Relaxed structures from a DFT study of Rh on Dy's site in Dy2O3 (Ia-3)

They can include metastable forms and reference structures, such as a clean host or a free molecule. Learned potentials proposed many of the starting structures, and made any amorphous part.

A periodic cell (Dy31O48Rh, charge +3, net moment 3 μB), relaxed in HSE06:
80
Lattice="0 0 -10.5989 0 10.5989 0 10.5989 0 0" pbc="T T T"
Dy 7.943 2.285 -10.576
Dy 2.665 3.003 -10.535
O 9.298 9.381 -9.839
O 3.832 1.379 -9.568
O 6.83 3.913 -9.569
O 1.495 6.734 -9.562
O 9.839 1.297 -9.385
O 6.349 6.82 -9.25
O 1.218 9.835 -9.302
O 1.032 3.833 -9.222
O 4.157 9.103 -9.236
O 6.734 1.039 -9.106
O 3.92 4.249 -9.101
O 9.233 6.441 -9.106
Dy 5.325 2.665 -8.284
Dy 0.026 7.944 -8.316
Dy 3.002 0.065 -7.935
Dy 2.316 5.326 -7.936
Dy 7.616 5.323 -7.948
Dy 8.312 10.571 -7.946
Dy 0.065 2.667 -7.597
Dy 5.274 7.945 -7.62
O 1.378 1.034 -6.768
O 9.246 4.248 -6.823
O 3.915 6.357 -6.787
O 6.684 9.566 -6.834
O 4.249 1.5 -6.68
O 6.356 3.814 -6.685
O 1.031 6.831 -6.688
O 9.558 9.103 -6.737
O 9.102 1.365 -6.444
O 1.499 3.921 -6.352
O 6.783 6.682 -6.36
O 3.777 9.247 -6.353
Dy 5.298 0 -5.302
Dy 10.597 0 -5.302
Dy 2.664 2.318 -5.275
Dy 7.944 2.981 -5.326
Dy 5.298 5.299 -5.302
Dy 10.597 5.299 -5.302
Dy 2.652 7.617 -5.278
Dy 7.932 8.281 -5.329
O 6.819 1.351 -4.251
O 9.097 6.678 -4.252
O 3.813 3.916 -4.243
O 1.494 9.233 -4.16
O 1.039 1.496 -3.867
O 9.565 3.767 -3.916
O 4.24 6.784 -3.919
O 6.348 9.098 -3.924
O 3.912 1.032 -3.77
O 6.681 4.241 -3.817
O 1.35 6.35 -3.781
O 9.218 9.564 -3.835
Dy 5.323 2.654 -2.984
Dy 10.532 7.931 -3.007
Dy 2.285 0.027 -2.658
Dy 2.98 5.275 -2.655
Dy 8.28 5.272 -2.667
Dy 7.594 10.533 -2.669
Dy 10.57 2.654 -2.288
Dy 5.271 7.934 -2.32
O 1.364 4.157 -1.498
O 6.677 6.349 -1.503
O 3.862 9.559 -1.498
O 6.439 1.495 -1.367
O 4.247 3.777 -1.354
O 9.564 6.766 -1.382
O 9.379 0.764 -1.301
O 0.757 9.301 -1.219
O 9.102 3.864 -1.042
O 3.766 6.685 -1.034
O 6.765 9.219 -1.037
O 1.298 1.217 -0.765
Dy 7.931 7.595 -0.068
Dy 5.298 -0.001 -0.002
Rh 10.598 0 -0.002
Dy 5.298 5.299 -0.003
Dy 10.598 5.299 -0.003
Dy 2.654 8.313 -0.029

A periodic cell (Dy31O48Rh, charge +2, net moment 2 μB), relaxed in HSE06:
80
Lattice="0 0 -10.5989 0 10.5989 0 10.5989 0 0" pbc="T T T"
Dy 7.964 2.273 -10.57
Dy 2.652 2.986 -10.548
O 9.28 9.356 -9.787
O 3.829 1.377 -9.562
O 6.827 3.916 -9.564
O 1.494 6.724 -9.566
O 9.782 1.317 -9.358
O 1.239 9.787 -9.287
O 1.038 3.831 -9.224
O 6.353 6.822 -9.249
O 4.167 9.106 -9.24
O 6.721 1.035 -9.105
O 3.921 4.247 -9.103
O 9.236 6.43 -9.108
Dy 5.324 2.66 -8.287
Dy 0.029 7.966 -8.328
Dy 7.619 5.32 -7.954
Dy 8.324 10.569 -7.968
Dy 2.985 0.053 -7.948
Dy 2.314 5.325 -7.942
Dy 0.052 2.652 -7.615
Dy 5.276 7.951 -7.624
O 1.376 1.038 -6.771
O 9.245 4.245 -6.823
O 3.918 6.358 -6.787
O 6.681 9.561 -6.831
O 4.246 1.498 -6.68
O 6.357 3.813 -6.682
O 1.035 6.828 -6.685
O 9.561 9.102 -6.726
O 9.104 1.362 -6.432
O 1.498 3.922 -6.355
O 6.784 6.679 -6.362
O 3.777 9.247 -6.357
Dy -0.001 0 -5.303
Dy 5.298 0 -5.302
Dy 2.658 2.314 -5.277
Dy 7.95 2.978 -5.323
Dy -0.001 5.298 -5.301
Dy 5.299 5.299 -5.301
Dy 2.646 7.621 -5.281
Dy 7.937 8.284 -5.326
O 6.82 1.352 -4.247
O 3.813 3.919 -4.243
O 9.099 6.676 -4.25
O 1.492 9.236 -4.172
O 1.035 1.495 -3.878
O 9.561 3.77 -3.918
O 4.238 6.785 -3.922
O 6.35 9.1 -3.924
O 3.915 1.037 -3.774
O 6.678 4.24 -3.816
O 1.351 6.354 -3.78
O 9.221 9.56 -3.834
Dy 5.319 2.647 -2.98
Dy 10.543 7.946 -2.989
Dy 2.977 5.277 -2.651
Dy 8.283 5.274 -2.662
Dy 7.611 10.544 -2.655
Dy 2.273 0.03 -2.635
Dy 10.569 2.633 -2.276
Dy 5.274 7.938 -2.318
O 1.361 4.169 -1.495
O 6.675 6.351 -1.501
O 3.875 9.562 -1.499
O 6.429 1.493 -1.365
O 4.244 3.778 -1.354
O 9.559 6.767 -1.38
O 9.356 0.812 -1.318
O 0.815 9.281 -1.246
O 9.102 3.874 -1.039
O 3.769 6.683 -1.04
O 6.766 9.221 -1.041
O 1.316 1.242 -0.816
Dy 7.945 7.611 -0.058
Rh -0.001 0 -0.003
Dy 5.298 0.001 -0.003
Dy 5.299 5.299 -0.002
Dy 10.597 5.299 -0.002
Dy 2.632 8.325 -0.033

A periodic cell (Dy31O48Rh, charge +1, net moment 1 μB), relaxed in HSE06 with forces of up to 0.11 eV/Å left:
80
Lattice="0 0 -10.5989 0 10.5989 0 10.5989 0 0" pbc="T T T"
Dy 7.988 2.254 -10.572
Dy 2.637 2.973 -10.566
O 9.246 9.328 -9.733
O 3.829 1.379 -9.559
O 6.824 3.915 -9.564
O 1.497 6.713 -9.569
O 9.738 1.342 -9.326
O 1.267 9.739 -9.25
O 1.042 3.829 -9.224
O 6.354 6.819 -9.246
O 4.185 9.106 -9.24
O 6.709 1.034 -9.103
O 3.921 4.246 -9.103
O 9.235 6.407 -9.109
Dy 5.322 2.656 -8.29
Dy 0.025 7.982 -8.344
Dy 2.975 0.039 -7.963
Dy 7.62 5.313 -7.959
Dy 8.333 10.571 -7.986
Dy 2.31 5.324 -7.947
Dy 0.038 2.64 -7.625
Dy 5.281 7.955 -7.625
O 1.377 1.043 -6.771
O 9.243 4.243 -6.821
O 3.922 6.356 -6.791
O 6.678 9.558 -6.827
O 4.246 1.501 -6.677
O 6.355 3.81 -6.678
O 1.038 6.824 -6.683
O 9.562 9.101 -6.716
O 9.106 1.362 -6.413
O 1.5 3.924 -6.354
O 6.786 6.675 -6.361
O 3.778 9.244 -6.358
Dy -0.001 0 -5.302
Dy 5.298 0 -5.302
Dy 2.655 2.312 -5.277
Dy 7.955 2.977 -5.318
Dy -0.001 5.299 -5.302
Dy 5.298 5.299 -5.301
Dy 2.641 7.621 -5.286
Dy 7.941 8.286 -5.326
O 9.097 6.674 -4.25
O 6.819 1.354 -4.246
O 3.81 3.923 -4.243
O 1.491 9.236 -4.191
O 1.034 1.497 -3.888
O 9.558 3.774 -3.92
O 4.241 6.788 -3.926
O 6.35 9.098 -3.927
O 3.919 1.04 -3.777
O 6.675 4.242 -3.813
O 1.354 6.355 -3.782
O 9.219 9.556 -3.833
Dy 5.315 2.642 -2.979
Dy 10.557 7.959 -2.978
Dy 8.287 5.275 -2.657
Dy 2.263 0.028 -2.617
Dy 2.977 5.284 -2.645
Dy 7.621 10.558 -2.641
Dy 10.572 2.616 -2.26
Dy 5.276 7.942 -2.314
O 1.362 4.192 -1.495
O 6.675 6.352 -1.5
O 3.888 9.563 -1.501
O 9.329 0.86 -1.355
O 6.411 1.492 -1.364
O 4.243 3.78 -1.357
O 9.555 6.769 -1.38
O 0.859 9.255 -1.278
O 9.1 3.886 -1.036
O 3.772 6.683 -1.04
O 6.767 9.22 -1.045
O 1.35 1.269 -0.869
Dy 5.298 0 -0.003
Dy 5.298 5.299 -0.002
Dy 10.598 5.299 -0.002
Dy 7.96 7.625 -0.039
Dy 2.609 8.344 -0.032
Rh 10.597 10.598 -0.003

A periodic cell (Dy31O48Rh), relaxed in HSE06:
80
Lattice="0 0 -10.5989 0 10.5989 0 10.5989 0 0" pbc="T T T"
Dy 8 2.249 -10.579
Dy 2.627 2.967 -10.577
O 9.2 9.29 -9.681
O 3.826 1.378 -9.555
O 6.818 3.919 -9.562
O 1.497 6.7 -9.569
O 9.681 1.394 -9.295
O 1.045 3.827 -9.222
O 6.354 6.816 -9.243
O 4.213 9.109 -9.237
O 1.305 9.682 -9.207
O 6.699 1.033 -9.103
O 3.926 4.25 -9.098
O 9.234 6.386 -9.11
Dy 0.023 8.002 -8.351
Dy 5.319 2.652 -8.293
Dy 2.965 0.024 -7.972
Dy 7.62 5.309 -7.963
Dy 8.349 10.577 -8.003
Dy 2.307 5.32 -7.949
Dy 0.023 2.628 -7.634
Dy 5.287 7.959 -7.623
O 1.377 1.047 -6.773
O 9.24 4.244 -6.819
O 3.925 6.354 -6.793
O 6.679 9.559 -6.823
O 4.25 1.503 -6.674
O 6.354 3.808 -6.675
O 1.038 6.819 -6.682
O 9.564 9.1 -6.702
O 9.107 1.364 -6.387
O 1.502 3.927 -6.351
O 6.79 6.673 -6.358
O 3.782 9.24 -6.357
Dy 5.298 0 -5.302
Dy 2.651 2.307 -5.281
Dy 7.958 2.979 -5.312
Dy 5.299 5.3 -5.301
Dy 10.598 5.299 -5.302
Dy 2.638 7.62 -5.292
Dy 7.945 8.29 -5.322
Dy 0 10.598 -5.302
O 9.094 6.671 -4.254
O 6.815 1.358 -4.246
O 3.806 3.926 -4.246
O 1.49 9.233 -4.215
O 1.032 1.498 -3.901
O 9.557 3.778 -3.921
O 4.242 6.791 -3.928
O 6.346 9.095 -3.93
O 3.918 1.039 -3.782
O 6.671 4.243 -3.809
O 1.357 6.355 -3.785
O 9.219 9.552 -3.831
Dy 5.308 2.639 -2.981
Dy 10.571 7.97 -2.97
Dy 8.289 5.279 -2.656
Dy 2.249 0.022 -2.6
Dy 2.977 5.289 -2.641
Dy 7.631 10.572 -2.631
Dy 10.575 2.598 -2.253
Dy 5.279 7.946 -2.311
O 1.363 4.213 -1.493
O 6.67 6.347 -1.506
O 3.898 9.565 -1.501
O 9.289 0.92 -1.399
O 6.385 1.491 -1.367
O 4.243 3.784 -1.361
O 9.552 6.77 -1.381
O 0.919 9.202 -1.311
O 9.099 3.899 -1.036
O 3.778 6.681 -1.042
O 6.77 9.219 -1.048
O 1.393 1.306 -0.92
Dy 5.298 0.001 -0.004
Dy 5.298 5.3 -0.002
Dy 10.598 5.298 -0.002
Dy 7.97 7.631 -0.029
Dy 2.597 8.349 -0.023
Rh 10.594 10.596 -0.005

A periodic cell (Dy31O48Rh, charge -1, net moment 1 μB), relaxed in HSE06:
80
Lattice="0 0 -10.5989 0 10.5989 0 10.5989 0 0" pbc="T T T"
Dy 7.968 2.289 -10.579
Dy 2.619 2.957 -10.587
O 3.81 1.378 -9.55
O 6.789 3.935 -9.554
O 1.497 6.683 -9.566
O 9.149 9.297 -9.624
O 1.05 3.821 -9.217
O 6.356 6.816 -9.242
O 4.249 9.115 -9.226
O 1.343 9.63 -9.197
O 6.646 1.03 -9.097
O 9.438 1.644 -9.125
O 3.92 4.252 -9.102
O 9.233 6.375 -9.111
Dy 0.015 8.021 -8.357
Dy 5.302 2.65 -8.289
Dy 2.96 0.01 -7.981
Dy 8.334 0.032 -7.996
Dy 2.303 5.317 -7.953
Dy 7.616 5.306 -7.962
Dy 10.595 2.652 -7.604
Dy 5.301 7.968 -7.62
O 1.373 1.05 -6.784
O 9.226 4.268 -6.79
O 3.935 6.349 -6.806
O 6.679 9.567 -6.81
O 4.244 1.504 -6.669
O 6.348 3.806 -6.67
O 1.033 6.82 -6.691
O 9.563 9.112 -6.702
O 6.794 6.673 -6.356
O 3.794 9.235 -6.36
O 9.106 1.371 -6.309
O 1.52 3.947 -6.33
Dy 5.298 0 -5.302
Dy 10.598 -0.001 -5.302
Dy 2.641 2.298 -5.278
Dy 7.956 2.987 -5.292
Dy 5.298 5.299 -5.301
Dy 10.598 5.299 -5.301
Dy 2.64 7.612 -5.312
Dy 7.955 8.3 -5.325
O 9.077 6.651 -4.274
O 1.491 9.227 -4.294
O 6.803 1.364 -4.244
O 3.803 3.925 -4.248
O 1.032 1.486 -3.902
O 9.563 3.778 -3.912
O 4.248 6.793 -3.933
O 6.352 9.094 -3.935
O 3.917 1.031 -3.794
O 6.662 4.248 -3.797
O 1.371 6.33 -3.813
O 9.223 9.549 -3.819
Dy 5.295 2.63 -2.983
Dy 0.001 7.945 -3.001
Dy 8.293 5.282 -2.652
Dy 2.981 5.292 -2.642
Dy 2.263 10.566 -2.607
Dy 7.636 10.588 -2.622
Dy 5.296 7.947 -2.315
Dy 10.583 2.577 -2.246
O 1.364 4.223 -1.492
O 6.677 6.346 -1.501
O 1.159 8.953 -1.48
O 3.951 9.567 -1.507
O 9.252 0.971 -1.409
O 6.347 1.483 -1.378
O 4.241 3.782 -1.361
O 9.547 6.777 -1.387
O 6.786 9.22 -1.053
O 1.446 1.3 -0.978
O 9.1 3.916 -1.039
O 3.807 6.664 -1.05
Dy 5.298 0 -0.003
Dy 5.298 5.299 -0.002
Dy 10.598 5.299 -0.002
Dy 7.977 7.641 -0.017
Dy 2.629 8.31 -0.026
Rh 10.595 10.597 -0.004

A periodic cell (Dy31O48Rh, charge -2, net moment 2 μB), relaxed in HSE06:
80
Lattice="0 0 -10.5989 0 10.5989 0 10.5989 0 0" pbc="T T T"
Dy 2.607 8.321 -10.582
O 3.809 1.382 -9.55
O 6.794 3.921 -9.57
O 1.495 6.653 -9.568
O 8.979 9.15 -9.45
O 9.445 1.621 -9.151
O 1.05 3.81 -9.218
O 6.34 6.791 -9.23
O 4.294 9.113 -9.22
O 6.652 1.031 -9.104
O 3.938 4.267 -9.086
O 9.218 6.304 -9.116
O 1.446 9.451 -8.986
Dy 5.307 2.642 -8.304
Dy 10.578 7.991 -8.326
Dy 2.977 0 -7.969
Dy 8.321 0.019 -7.993
Dy 2.295 5.307 -7.957
Dy 7.608 5.284 -7.967
Dy 0 2.633 -7.619
Dy 5.313 7.964 -7.611
O 1.382 1.05 -6.791
O 9.227 4.258 -6.795
O 3.932 6.347 -6.806
O 6.676 9.566 -6.796
O 4.267 1.515 -6.662
O 6.346 3.796 -6.668
O 1.031 6.795 -6.68
O 9.564 9.102 -6.657
O 9.112 1.379 -6.305
O 1.514 3.94 -6.333
O 6.802 6.665 -6.349
O 3.806 9.227 -6.344
Dy 5.298 0 -5.302
Dy 10.598 0 -5.302
Dy 2.642 2.297 -5.295
Dy 7.965 2.99 -5.289
Dy 5.298 5.299 -5.302
Dy 10.598 5.299 -5.302
Dy 2.631 7.608 -5.315
Dy 7.954 8.301 -5.31
O 6.79 1.371 -4.26
O 3.794 3.933 -4.255
O 9.082 6.658 -4.27
O 1.484 9.219 -4.298
O 1.032 1.496 -3.947
O 9.566 3.803 -3.924
O 4.251 6.802 -3.936
O 6.329 9.084 -3.942
O 3.92 1.033 -3.808
O 6.664 4.252 -3.798
O 1.369 6.34 -3.809
O 9.214 9.548 -3.813
Dy 5.284 2.634 -2.994
Dy 10.597 7.965 -2.984
Dy 7.619 0 -2.635
Dy 2.988 5.314 -2.637
Dy 8.301 5.291 -2.647
Dy 2.275 10.579 -2.611
Dy 0.017 2.606 -2.277
Dy 5.289 7.956 -2.3
O 9.15 1.147 -1.616
O 1.378 4.294 -1.488
O 6.658 6.332 -1.518
O 1.151 8.978 -1.452
O 3.944 9.567 -1.499
O 6.302 1.485 -1.384
O 4.257 3.807 -1.374
O 9.546 6.788 -1.386
O 1.618 1.449 -1.153
O 6.787 9.216 -1.054
O 9.101 3.945 -1.036
O 3.803 6.677 -1.034
Rh 0 0 -0.001
Dy 5.298 -0.001 -0.003
Dy 7.989 2.277 -0.022
Dy 2.632 2.98 -0.003
Dy 5.298 5.299 -0.003
Dy 10.598 5.299 -0.003
Dy 7.964 7.618 -0.002

A periodic cell (Dy31O48Rh, charge -3, net moment 1 μB), relaxed in HSE06:
80
Lattice="0 0 -10.5989 0 10.5989 0 10.5989 0 0" pbc="T T T"
Dy 7.935 7.611 -10.597
Dy 2.591 8.333 -10.569
Dy 2.612 2.971 -10.534
Rh 1.115 0.315 -10.212
O 3.948 1.46 -9.574
O 6.783 3.923 -9.58
O 1.471 6.671 -9.554
O 8.883 9.079 -9.363
O 1.031 3.873 -9.211
O 6.315 6.777 -9.232
O 4.28 9.137 -9.22
O 6.652 1.014 -9.121
O 9.342 1.671 -9.113
O 3.931 4.278 -9.071
O 9.196 6.264 -9.132
O 1.374 9.403 -8.866
Dy 5.341 2.646 -8.304
Dy 10.5 7.947 -8.289
Dy 8.297 0.024 -7.996
Dy 2.969 0.087 -8.031
Dy 2.285 5.32 -7.956
Dy 7.6 5.27 -7.968
Dy 0.02 2.589 -7.671
Dy 5.297 7.98 -7.621
O 9.223 4.235 -6.806
O 3.927 6.354 -6.806
O 6.654 9.572 -6.788
O 1.386 1.043 -6.739
O 4.249 1.531 -6.669
O 6.351 3.805 -6.652
O 1.008 6.777 -6.676
O 9.542 9.089 -6.623
O 6.784 6.664 -6.36
O 3.79 9.229 -6.359
O 9.114 1.372 -6.291
O 1.514 3.932 -6.342
Dy 2.621 2.295 -5.28
Dy 7.959 2.975 -5.293
Dy 5.286 5.298 -5.301
Dy 10.586 5.268 -5.325
Dy 2.622 7.61 -5.338
Dy 7.928 8.293 -5.309
Dy 5.262 10.595 -5.314
Dy 10.582 10.595 -5.299
O 6.752 1.372 -4.281
O 9.051 6.624 -4.3
O 1.468 9.21 -4.333
O 3.779 3.94 -4.248
O 6.302 9.082 -3.959
O 1.02 1.478 -3.933
O 9.553 3.802 -3.93
O 4.233 6.804 -3.941
O 3.891 1.017 -3.808
O 6.644 4.241 -3.797
O 1.359 6.304 -3.845
O 9.197 9.527 -3.805
Dy 5.252 2.628 -2.99
Dy 10.582 7.918 -3.031
Dy 7.6 0.013 -2.661
Dy 8.273 5.287 -2.651
Dy 2.971 5.32 -2.625
Dy 2.268 10.508 -2.613
Dy 10.594 2.625 -2.307
Dy 5.285 7.95 -2.311
O 9.084 1.236 -1.715
O 1.251 8.784 -1.573
O 1.372 4.295 -1.478
O 6.635 6.314 -1.522
O 3.976 9.559 -1.533
O 6.273 1.479 -1.396
O 4.235 3.81 -1.372
O 9.512 6.798 -1.404
O 1.633 1.471 -1.203
O 6.801 9.211 -1.077
O 9.097 3.971 -1.04
O 3.8 6.682 -1.023
Dy 7.986 2.282 -0.048
Dy 5.277 5.291 -0.006
Dy 10.595 5.322 -0.022
Dy 5.297 10.597 -0.016

A periodic cell (Dy31O48Rh, charge -4), relaxed in HSE06 with forces of up to 0.15 eV/Å left:
80
Lattice="0 0 -10.5989 0 10.5989 0 10.5989 0 0" pbc="T T T"
Dy 5.251 5.281 -10.597
Dy 7.917 7.597 -10.596
Dy 2.58 2.908 -10.509
Dy 2.587 8.365 -10.538
Rh 1.307 0.264 -10.241
O 4.03 1.508 -9.579
O 6.781 3.926 -9.583
O 1.466 6.664 -9.555
O 8.842 9.055 -9.343
O 1.022 3.882 -9.212
O 6.304 6.765 -9.223
O 4.326 9.138 -9.219
O 6.661 1.003 -9.134
O 9.305 1.715 -9.104
O 9.187 6.256 -9.142
O 3.933 4.279 -9.05
O 1.406 9.344 -8.79
Dy 5.365 2.648 -8.293
Dy 10.496 7.953 -8.287
Dy 2.953 0.121 -8.087
Dy 8.305 0.035 -8.005
Dy 2.282 5.32 -7.963
Dy 7.603 5.267 -7.973
Dy 0.041 2.566 -7.692
Dy 5.297 7.991 -7.61
O 9.231 4.231 -6.814
O 3.923 6.355 -6.806
O 6.659 9.587 -6.784
O 1.394 1.038 -6.724
O 4.262 1.548 -6.66
O 1.003 6.775 -6.673
O 6.367 3.818 -6.64
O 9.542 9.091 -6.617
O 6.789 6.667 -6.359
O 3.795 9.221 -6.35
O 9.124 1.369 -6.286
O 1.517 3.928 -6.344
Dy 2.619 2.285 -5.275
Dy 7.966 2.972 -5.296
Dy 5.278 5.299 -5.304
Dy 10.588 5.264 -5.332
Dy 2.619 7.62 -5.338
Dy 7.928 8.303 -5.312
Dy -0.001 10.593 -5.293
Dy 5.24 10.593 -5.316
O 6.745 1.374 -4.289
O 9.05 6.628 -4.306
O 1.468 9.209 -4.314
O 3.776 3.944 -4.249
O 6.301 9.077 -3.966
O 1.004 1.49 -3.943
O 9.54 3.816 -3.94
O 1.357 6.301 -3.85
O 4.23 6.8 -3.947
O 3.882 1.022 -3.795
O 6.639 4.243 -3.8
O 9.195 9.526 -3.801
Dy 5.244 2.63 -2.991
Dy 10.585 7.917 -3.031
Dy 7.586 0.009 -2.668
Dy 8.267 5.293 -2.656
Dy 2.965 5.317 -2.61
Dy 2.254 10.515 -2.542
Dy 10.579 2.63 -2.304
Dy 5.285 7.935 -2.317
O 9.056 1.244 -1.732
O 1.238 8.761 -1.56
O 4.005 9.541 -1.573
O 1.357 4.316 -1.486
O 6.628 6.296 -1.517
O 6.266 1.477 -1.409
O 4.226 3.798 -1.371
O 9.498 6.802 -1.409
O 1.584 1.53 -1.252
O 6.806 9.204 -1.084
O 9.083 3.981 -1.046
O 3.804 6.68 -1.027
Dy 7.977 2.286 -0.056
Dy 5.279 0.002 -0.032
Dy 0.001 5.329 -0.026

A periodic cell (Dy31O48Rh, charge +4), relaxed in HSE06 with forces of up to 0.13 eV/Å left:
80
Lattice="0 0 -10.5989 0 10.5989 0 10.5989 0 0" pbc="T T T"
Dy 7.934 2.297 -10.571
Dy 2.672 3.015 -10.535
O 9.298 9.405 -9.86
O 3.824 1.375 -9.572
O 6.83 3.91 -9.568
O 1.496 6.738 -9.562
O 9.859 1.291 -9.393
O 6.346 6.814 -9.25
O 1.203 9.863 -9.313
O 1.033 3.83 -9.223
O 4.144 9.105 -9.239
O 6.731 1.043 -9.107
O 3.92 4.249 -9.102
O 9.234 6.451 -9.107
Dy 5.325 2.67 -8.273
Dy 0.031 7.929 -8.305
Dy 3.008 0.066 -7.922
Dy 2.321 5.328 -7.932
Dy 7.623 5.328 -7.944
Dy 8.293 10.577 -7.932
Dy 0.068 2.68 -7.589
Dy 5.269 7.943 -7.627
O 1.374 1.031 -6.769
O 9.246 4.251 -6.819
O 3.915 6.358 -6.785
O 6.682 9.565 -6.836
O 4.247 1.501 -6.679
O 6.355 3.816 -6.684
O 1.031 6.835 -6.689
O 9.558 9.107 -6.747
O 9.107 1.365 -6.45
O 6.78 6.682 -6.362
O 3.779 9.246 -6.351
O 1.501 3.921 -6.348
Dy 2.667 2.324 -5.272
Dy 7.943 2.976 -5.329
Dy 0.001 5.301 -5.305
Dy 5.295 5.3 -5.3
Dy 2.654 7.621 -5.274
Dy 7.928 8.274 -5.334
Dy 0 10.598 -5.301
Dy 5.299 10.597 -5.303
O 6.816 1.351 -4.254
O 9.095 6.677 -4.253
O 3.815 3.914 -4.241
O 1.493 9.234 -4.15
O 1.04 1.492 -3.855
O 9.567 3.768 -3.915
O 4.24 6.784 -3.918
O 6.349 9.095 -3.927
O 3.912 1.03 -3.77
O 6.682 4.241 -3.817
O 1.351 6.348 -3.784
O 9.222 9.565 -3.834
Dy 5.327 2.655 -2.979
Dy 10.531 7.92 -3.016
Dy 2.306 0.022 -2.669
Dy 2.977 5.272 -2.659
Dy 8.276 5.27 -2.673
Dy 7.583 10.53 -2.682
Dy 10.568 2.668 -2.3
Dy 5.271 7.932 -2.33
O 1.363 4.149 -1.498
O 6.678 6.349 -1.503
O 3.862 9.556 -1.497
O 6.451 1.492 -1.365
O 4.25 3.78 -1.353
O 9.565 6.769 -1.376
O 9.395 0.731 -1.3
O 0.731 9.307 -1.211
O 9.102 3.86 -1.041
O 3.767 6.688 -1.036
O 6.774 9.22 -1.034
O 1.29 1.201 -0.743
Dy 7.922 7.587 -0.065
Rh 10.595 -0.001 -0.003
Dy 0.002 5.299 0.001
Dy 5.298 5.299 -0.004
Dy 2.661 8.301 -0.032
Dy 5.3 10.594 -0.004

A periodic cell (Dy31O48Rh, charge +4, net moment 2 μB), relaxed in HSE06 with forces of up to 0.18 eV/Å left:
80
Lattice="0 0 -10.5989 0 10.5989 0 10.5989 0 0" pbc="T T T"
Dy 7.954 2.265 -10.586
Dy 5.279 5.293 -10.597
Dy 2.66 3.002 -10.534
O 9.305 9.377 -9.839
O 3.831 1.379 -9.569
O 6.825 3.89 -9.595
O 1.502 6.738 -9.558
O 9.833 1.29 -9.379
O 1.216 9.836 -9.306
O 1.033 3.841 -9.224
O 6.378 6.805 -9.16
O 4.142 9.102 -9.24
O 6.73 1.028 -9.101
O 3.921 4.243 -9.094
O 9.252 6.427 -9.125
Dy 5.319 2.653 -8.283
Dy 0.03 7.94 -8.311
Dy 7.673 5.232 -8.035
Dy 8.32 10.565 -7.957
Dy 2.982 0.085 -7.941
Dy 2.318 5.324 -7.939
Dy 5.193 8 -7.672
Dy 0.069 2.664 -7.605
O 1.38 1.046 -6.767
O 9.255 4.236 -6.825
O 3.945 6.371 -6.79
O 6.682 9.486 -6.836
O 4.252 1.502 -6.675
O 6.37 3.84 -6.697
O 1.042 6.829 -6.682
O 9.579 9.124 -6.73
O 9.093 1.364 -6.449
O 6.904 6.649 -6.382
O 3.759 9.262 -6.363
O 1.501 3.927 -6.349
Dy 0.013 0.022 -5.301
Dy 5.286 0.001 -5.289
Dy 2.653 2.315 -5.274
Dy 7.946 2.981 -5.322
Dy 5.217 5.23 -5.287
Dy 10.597 5.297 -5.301
Dy 2.646 7.626 -5.268
Dy 7.993 8.372 -5.287
O 6.812 1.353 -4.252
O 9.052 6.683 -4.276
O 3.803 3.915 -4.242
O 1.495 9.239 -4.157
O 1.043 1.502 -3.865
O 9.553 3.776 -3.913
O 4.247 6.772 -3.926
O 6.357 9.109 -3.914
O 3.915 1.034 -3.769
O 6.659 4.255 -3.83
O 1.338 6.357 -3.774
O 9.225 9.583 -3.831
Dy 5.322 2.648 -2.973
Dy 10.536 7.941 -2.999
Dy 2.283 0.03 -2.652
Dy 8.262 5.268 -2.658
Dy 7.593 10.546 -2.651
Dy 2.97 5.282 -2.642
Dy 10.563 2.657 -2.293
Dy 5.272 7.933 -2.317
O 1.367 4.151 -1.504
O 6.672 6.354 -1.464
O 3.865 9.559 -1.499
O 6.433 1.491 -1.367
O 9.551 6.771 -1.394
O 9.379 0.76 -1.3
O 4.249 3.789 -1.348
O 0.756 9.297 -1.225
O 9.101 3.867 -1.036
O 3.764 6.686 -1.032
O 6.762 9.217 -1.028
O 1.292 1.214 -0.753
Dy 7.944 7.603 -0.057
Rh 0 -0.001 -0.001
Dy 5.295 0.008 -0.015
Dy 0.017 5.305 -0.023
Dy 2.631 8.316 -0.049
